Calculated properties

formula, space group, system, theory, remark, result, expt.
C2STa3, P63/mmc, -, DFT (PBEsol), -, elastic stiffness coefficient c33 404.7 GPa; elastic stiffness coefficient c44 205.8 GPa; isotropic Poisson ratio (VRH) 0.258; isotropic aggregate V_P 6.014 km/s; aggregate shear-wave velocity V_S 3.435 km/s; θ_D^el 492.4 K, -
AsLaZn, P63/mmc, -, PET-MAD-S 1.6 (machine-learned potential), -, cell volume per atom 22.6 Å³ per atom, -
Ru3Ti4W, P4/mmm, lattice parameters set to Ti4WCo3 values, DFT (PBEsol), -, lowest zone-centre optic mode frequency (negative when imaginary) 84.08 cm⁻¹, -
Sc2AgAl, P4/mmm, -, AM05, -, cell volume per atom 19.3 Å³ per atom, -
Ga2ZnZr, P4/mmm, at 1.5 gigapascals, DFT (LDA), -, cell volume per atom 15.5 Å³ per atom, -
Fe5Ga2Ni, I4/mmm, -2% equibiaxial strain in (100), PBEsol+DMFT, -, largest lasting magnetic moment of any d shell in the paramagnetic regime 1.803 Bohr magnetons; largest equal-time local magnetic moment of any d shell 2.330 Bohr magnetons, -
nickel monoaluminide, P213, -, PET-OMAD-S (machine-learned potential), without LO-TO splitting, maximum zone-center phonon frequency (no LO-TO splitting) 388 cm⁻¹, -
ordered HgSe0.5S0.5, Cmmm, -, hybrid DFT (HSE06), -, computed electronic band gap 0.21 eV, -
Br6CsGeSb, P312, lattice parameters set to CsSnSbBr6 values, DFT (PBEsol), without LO-TO splitting, maximum zone-center phonon frequency (no LO-TO splitting) 179 cm⁻¹, -
BaNi2Si2Y, P4mm, -, hybrid DFT (HSE06), doubtful: it relaxed to a cell whose proportions differ from the given one's by over 8%; without LO-TO splitting, maximum zone-center phonon frequency (no LO-TO splitting) 334 cm⁻¹, -
BaBr2Cl2Cs2, I4/mmm, lattice parameters set to Cs2PbCl2Br2 values, DFT (r2SCAN), -, average nearest-neighbor distance 3.092 angstrom; average distance from the Ba site to its 6 nearest neighbors 2.933 angstrom, -
CdMgS4Zn2, P-42m, -1% equibiaxial strain in (001), hybrid DFT (HSE06), -, computed E_g (direct) 3.150 eV; E_strained − E_unstrained 0.993 meV per atom; average in-plane stress (tensile positive) -0.733 GPa, -
Cu2In, R3m, lattice parameters set to Ag2In values, BEEF-vdW, -, c-axis resistivity–mean free path product 11.53 10⁻¹⁶ Ω m², -
CdMgSSe, R3m, -0.75% equibiaxial strain in (0001), PBEsol+D3, -, computed electronic band gap 1.34 eV, -
AlCoMn2, F-43m, +3% equibiaxial strain in (110), DFT (PBEsol), doubtful, magnetization M 0.50 μB/atom, "unstrained AlCoMn2 (F-43m): saturation moment per atom 0.4825 μB (polycrystal, spontaneous magnetisation from isotherms at 2 K up to 10 T)"
bct Si, I4/mmm, +1.5% uniaxial strain along [001], CHGNet 0.3.0 (machine-learned potential), -, cell volume per atom 21.6 Å³ per atom, unstrained Si (Fd-3m): volume 20.02 Å³/atom (diffraction)